| Crystal | Symmetry | Case | Theory | Remark | Result | measured |
|---|---|---|---|---|---|---|
| TiNiSi₂ | P4/mmm | - | DFT (PBEsol) | - | lattice constant a 3.771 Å; lattice constant c 3.496 Å | - |
| B32 LiZn | - | - | DFT (PBEsol) | - | lattice constant a 6.070 Å; density 4.296 g/cm³; mean distance to the nearest neighbour 2.628 Å; shortest distance between two atoms 2.628 Å | a = 6.21 Å (NaTl type) |
| Hf₂CN | P4/mmm | - | DFT (PBE) | - | lattice constant a 3.247 Å; lattice constant c 4.589 Å; density 13.15 g/cm³; mean distance to the nearest neighbour 2.295 Å; shortest distance between two atoms 2.295 Å | - |
| TaWS₃Se | P3m1 | point defect P_S (site 1 of 3), doped with 16.7% phosphorus | r2SCAN+D3(BJ) | - | lattice constant a 3.289 Å; lattice constant c 12.42 Å; mean distance from the doped site to its 3 nearest neighbours 2.440 Å; change in volume per atom 0.535 % | - |
| Na₆HgSb | P-6m2 | point defect Sn_Sb, substituted fraction x = 1/6 | DFT (PBEsol) | - | lattice constant a 6.852 Å; lattice constant c 5.466 Å; mean distance from the doped site to its 12 nearest neighbours 3.370 Å; change in volume per atom 0.112 % | - |
| In2ScAlO6 | P-6m2 | F substituting for O (next to 1 Al), 1 in 18 | DFT (PBEsol) | - | lattice constant a 3.378 Å; lattice constant c 12.23 Å; mean distance from the doped site to its nearest neighbour 1.907 Å; change in volume per atom 1.713 % | - |
| Fe₄Co | R-3m | - | DFT (PBEsol) | doubtful | lattice constant a 2.405 Å; lattice constant c 29.48 Å; density 9.524 g/cm³; mean distance to the nearest neighbour 2.389 Å; shortest distance between two atoms 2.385 Å | - |
| vacancy-ordered double perovskite Rb₂PdCl₆ | Fm-3m | - | r2SCAN meta-GGA | - | lattice constant a 9.931 Å; density 3.323 g/cm³; mean distance to the nearest neighbour 2.594 Å; shortest distance between two atoms 2.331 Å | a = 9.87 Å (cubic) |
| ScIn3O6 | R3 | Hg substituting for In (site 2 of 3), 1 in 12 | DFT (PBEsol) | - | lattice constant a 5.481 Å; lattice constant c 14.53 Å; mean distance from the doped site to its 6 nearest neighbours 2.302 Å; change in volume per atom 0.943 % | - |
| TlGaSeTe | P4/mbm | - | DFT (PBE) | - | lattice constant a 8.440 Å; lattice constant c 6.731 Å; density 6.659 g/cm³; mean distance to the nearest neighbour 2.725 Å; shortest distance between two atoms 2.474 Å | - |
| NbWCN | Pmma | point defect Mo_W, doped with 25% molybdenum | r2SCAN meta-GGA | - | lattice constant a 5.535 Å; lattice constant b 2.964 Å; lattice constant c 5.128 Å; mean distance from the doped site to its 6 nearest neighbours 2.217 Å; change in volume per atom -0.059 % | - |
| LaSi2TaO8 | I-4m2 | - | r2SCAN meta-GGA | - | lattice constant a 6.880 Å; lattice constant c 5.985 Å | - |
| TiSi | - | (100) film, thickness ≈ 7 Å | DFT (PBEsol) | - | lattice constant a 3.787 Å; lattice constant b 4.135 Å; mean distance to the nearest neighbour 2.615 Å; height between the outermost atoms 5.463 Å | - |
| In₄GaP₂As₃ | R3m | - | DFT (PBEsol) | - | lattice constant a 4.187 Å; lattice constant c 51.41 Å | - |
| pyrite-type PtSb2 | Pa-3 | Bi substituting for Sb, 12.5% Bi | r2SCAN meta-GGA | - | lattice constant a 6.536 Å; mean distance from the doped site to its 4 nearest neighbours 2.796 Å; change in volume per atom 1.575 % | - |
| GaAlAsSb | R3m | point defect Te_As, substituted fraction x = 1/7 | DFT (PBE) | - | lattice constant a 4.259 Å; lattice constant c 20.96 Å; mean distance from the doped site to its 4 nearest neighbours 2.794 Å; change in volume per atom 2.733 % | - |
| SnSi₃CGe₃ | Pmm2 | point defect In_Sn, substituted fraction x = 1/4 | r2SCAN meta-GGA | - | lattice constant a 3.614 Å; lattice constant b 7.844 Å; lattice constant c 5.389 Å; mean distance from the doped site to its 4 nearest neighbours 2.622 Å; change in volume per atom -1.321 % | - |
| PdNiGeSi | Pmn2₁ | - | DFT (PBEsol) | - | lattice constant a 3.344 Å; lattice constant b 5.610 Å; lattice constant c 5.925 Å; density 7.943 g/cm³; mean distance to the nearest neighbour 2.378 Å; mean distance from Pd to its 9 nearest neighbours 2.572 Å | - |
| KAlF4 | P4/mbm | - | DFT (PBEsol) | - | lattice constant a 5.060 Å; lattice constant c 6.196 Å | a = 5.042, c = 6.156 Å (diffraction) |
| Cd₂SeTe | R3m | vanadium atom occupying a Cd lattice site (next to 3 Se and 1 Te), substituted fraction x = 1/14 | DFT (PBEsol) | - | lattice constant a 4.430 Å; lattice constant c 21.59 Å; mean distance from the doped site to its 4 nearest neighbours 2.537 Å; change in volume per atom -0.900 % | - |
| BaZrO₃ | I4/mcm | point defect As_O (site 1 of 2), substituted fraction x = 1/18 | DFT (PBE) | - | lattice constant a 6.092 Å; lattice constant c 8.504 Å; mean distance from the doped site to its 2 nearest neighbours 2.518 Å; change in volume per atom 4.226 % | - |
| TiW₄Ru₅ | P4/mmm | point defect Ta_W (site 1 of 2), doped with 12.5% tantalum | r2SCAN meta-GGA | - | lattice constant a 2.888 Å; lattice constant c 17.76 Å; mean distance from the doped site to its 12 nearest neighbours 2.804 Å; change in volume per atom 0.577 % | - |
| TiZrS4 | P-3m1 | P substituting for S (site 1 of 4), 12.5% P | r2SCAN+D3(BJ) | - | lattice constant a 3.557 Å; lattice constant c 22.67 Å; mean distance from the doped site to its 3 nearest neighbours 2.479 Å; change in volume per atom -0.873 % | - |
| LaYB₄C₄ | P4/m | - | DFT (PBEsol) | - | lattice constant a 5.362 Å; lattice constant c 3.714 Å | - |